AuAgO₂ (P2₁/c) by HSE06 => volume 14.8 Å³ per atom
Al₈NiSc₂ (P4/mmm), nitrogen interstitial defect (Nᵢ) by r2SCAN => binding energy of one added N atom 0.75 eV, volume that one added N atom takes up 4.2 Å³, change of the cell's net moment with one N atom added 0.00 μB
CdGa4Sb4Te (R3m) by the study of doping limits (r2SCAN, against HSE06's band edges) => n-type doping limit below the conduction-band bottom -0.262 eV, p-type doping limit above the valence-band top -0.27 eV
Chevrel phase Mo₆InSe₈ by r2SCAN => volume 21.7 Å³ per atom
TaRh₇Se₃₆Cl₂₄ (P1) by HSE06 => computed band gap 1.01 eV
Ag₅Ba (P6/mmm) by r2SCAN+rVV10 => energy of formation -0.15 eV per atom
AgNa₅Ge₂S₇ (C2/c) by r2SCAN => density 2.94 g/cm³, energy above competing phases -5 meV/atom, cohesive energy 3.41 eV/atom [observed: AgNa5Ge2S7 (monoclinic): density 2.912 g/cm³ (calculated from X-ray cell)]
Ba3PdAs2 (R-3m), (10-11) surface by r2SCAN => surface energy 0.62 J/m²
PtMg₂Y (Cmcm) by r2SCAN+rVV10 => density 6.41 g/cm³, energy above competing phases 11 meV/atom, cohesive energy 4.25 eV/atom, states at Fermi level 0.52 per eV per atom
MoZr₅Ba₂₄O₃₆ (P3̄) by HSE06 => computed band gap 1.90 eV
Lu2O3 (Ia-3) by HSE06 => computed least direct gap 5.32 eV, computed band gap with spin-orbit coupling 5.28 eV, density 9.42 g/cm³, energy above competing phases -650 meV/atom [observed: band gap 5.5 eV (optical edge), band gap 5.79 eV (optical spectra), density 9.42 g/cm³ (cubic, 293 K)]
Ti3AlC4 (Pm-3m), dilute Sb solute by r2SCAN => heat of solution of Sb 1.85 eV, heat of solution of Sb at saturation 2.01 eV, change of volume by one atom of Sb 6.0 Å³
Mg₇BiAg₁₆O₃₂ (I4̄), nonmagnetic calculation by r2SCAN => density 6.65 g/cm³, cohesive energy 3.50 eV/atom, states at Fermi level 0.146 per eV per atom
Ni₆Fe₅Si (Pmmm) by r2SCAN => energy of formation -0.17 eV per atom
thoreaulite (Ta₂SnO₆) by HSE06 => energy of formation -2.58 eV per atom
In₂CuY (I4/mmm) by r2SCAN+rVV10 => density 7.54 g/cm³, energy above competing phases 22 meV/atom, cohesive energy 3.90 eV/atom, states at Fermi level 0.27 per eV per atom